First-principles data

[PBEsol] indium monotelluride-II: atomic volume = 29.2 Å³ per atom [lab value: volume 29.22 Å³/atom (diffraction)]
[r²SCAN+rVV10] Cs4ZnBeSn2Te8 (space group Cc): atomic volume = 39.8 Å³ per atom
[HSE06] Ag3TaSe4 (space group P-43m, no. 215): atomic volume = 31.3 Å³ per atom
[HSE06] TmWB4 (space group Pbam, no. 55): atomic volume = 10.3 Å³ per atom